Calculated properties

Calculations on Ca5Si6O17·6H2O [Cm] with r2SCAN+rVV10 yield an average volume per atom of 10.1 Å³ per atom.
With HSEsol, we obtain for BaAgAs [P-6m2] an average volume per atom of 27.0 Å³ per atom. In the lab, BaAgAs (P63/mmc) shows a volume of 27.32 Å³/atom (diffraction).
With r²SCAN, we obtain for RuAl2Sn4 [P2/m] an average volume per atom of 23.9 Å³ per atom.
With PBE0, we obtain for LiCl (lithium chloride) [P42/mnm] an average volume per atom of 21.4 Å³ per atom. Experimentally, LiCl (Fm-3m) has a volume of 17.00 Å³/atom (diffraction).
With r²SCAN, we obtain for Ba3Cu2Ga [P63/mmc] an average volume per atom of 36.7 Å³ per atom.
With r2SCAN+U, we obtain for FeTi(BO3)2 [R-3] an average volume per atom of 9.3 Å³ per atom.
Calculations on TiMo2In [I4/mmm] with r²SCAN yield an average volume per atom of 18.1 Å³ per atom.
Calculations on Ba4SnC3 [P21/m] with r²SCAN yield an average volume per atom of 30.2 Å³ per atom.